Calculated properties

DFT-r2SCAN run on BaRh3PbP2 (R-3m, No. 166) finished: E_form = -0.49 eV/atom
r2SCAN+rVV10 run on TlCuS (P4/nmm) finished: net magnetic moment μ = 0.00 Bohr magnetons per atom
DFT-r2SCAN run on TaVBe4 (P-6m2, No. 187) finished: ρ = 6.99 g/cc, formation energy with respect to competing phases = 12 meV/atom, cohesive energy (E_coh) = 4.87 eV/atom, N(E_F) = 0.42 per eV per atom
r2SCAN+D4 run on ZnWTe2Cl2 (P3m1, No. 156) finished: net magnetic moment μ = 0.00 Bohr magnetons per atom
DFT-r2SCAN run on Ac2AgHg (Fm-3m, No. 225) finished: ρ = 9.93 g/cc, formation energy with respect to competing phases = -1 meV/atom, cohesive energy (E_coh) = 3.01 eV/atom, N(E_F) = 0.59 per eV per atom
r2SCAN+rVV10 run on Mg3Cd3Mn2Te8 (Pmn21) finished: maximum local moment m_max = 4.40 Bohr magnetons, μ_0M_s = 0.00 T, energetic preference for ferromagnetism over the lowest-lying alternative ordering = -5 meV per magnetic atom
r2SCAN+rVV10 run on Ca2PCl (R-3m, No. 166) finished: volume per atom = 25.0 Å³/atom
r2SCAN+U run on RbTiF5 (P21, No. 4) finished: ρ = 3.41 g/cc
DFT-HSE06 run on Na2PtS2 (Cmc21) finished: theoretical direct band gap = 2.82 eV, ρ = 5.02 g/cc, formation energy with respect to competing phases = -41 meV/atom
DFT-r2SCAN run on Ta2RuOsP2 (Pmc21, No. 26) finished: ρ = 14.07 g/cc, formation energy with respect to competing phases = 29 meV/atom, cohesive energy (E_coh) = 6.92 eV/atom, N(E_F) = 0.21 per eV per atom
DFT-HSE06 run on CsAg5Te3 (P42/mnm, No. 136) finished: theoretical direct band gap = 0.54 eV
r2SCAN+rVV10 run on CsSnBi (Imm2, No. 44) finished: ρ = 5.13 g/cc, formation energy with respect to competing phases = 120 meV/atom, cohesive energy (E_coh) = 2.52 eV/atom
DFT-PBE run on Zr4Ru4Ir3As6 (I4/mmm, No. 139) finished: E_form = -0.63 eV/atom
PBEsol+DMFT at 600 K run on Ruddlesden-Popper Sr2CoO4, double counting: following, kelvin: 600 finished: magnetic-ion share of the DMFT DOS at the gap edge where that share is smaller (0 if gapless or if a wide band sets the gap) = 0.0 %
DFT-PBE run on Eu2CoAl6 (Fm-3m, No. 225) finished: E_form = -0.40 eV/atom
DFT-PBE run on Na3SbS4 (Cmc21, No. 36) finished: theoretical energy gap = 1.90 eV
r2SCAN+rVV10 run on MnSnO4 (I41md, No. 109) finished: ρ = 6.22 g/cc, formation energy with respect to competing phases = 66 meV/atom, cohesive energy (E_coh) = 5.00 eV/atom
r2SCAN+U run on KFeI4 (P4/nbm, No. 125) finished: net magnetic moment μ = 0.00 Bohr magnetons per atom
DD-r2SCANH with spin-orbit coupling run on La2InAlO6 (R-3) finished: offset of the lowest direct gap above the band gap computed with DD-r²SCANH = 0.12 eV
DFT-r2SCAN run on Ti2ReO6 (P42/mnm, No. 136) (remark: the magnetic order is undecided) finished: maximum local moment m_max = 0.53 Bohr magnetons, μ_0M_s = 0.00 T, spin polarization ratio at the Fermi energy (absolute value) = 0.0 %, energetic preference for ferromagnetism over the lowest-lying alternative ordering = -4 meV per magnetic atom
DFT-r2SCAN run on Na2MnTe2 (Ibam) finished: ρ = 4.02 g/cc, formation energy with respect to competing phases = -31 meV/atom, cohesive energy (E_coh) = 2.94 eV/atom
DFT-r2SCAN run on RhAl2 (I4/mmm, No. 139) finished: E_form = -0.84 eV/atom
DFT-r2SCAN run on FeI2 (Pnnm, No. 58) finished: maximum local moment m_max = 3.48 Bohr magnetons, μ_0M_s = 0.00 T, energetic preference for ferromagnetism over the lowest-lying alternative ordering = -64 meV per magnetic atom; vs observed: FeI2 (P-3m1): ordered moment 3.7 μB (for Fe)
r2SCAN+rVV10 run on Pb2MnNbO6 (P21/c, No. 14) finished: volume per atom = 12.7 Å³/atom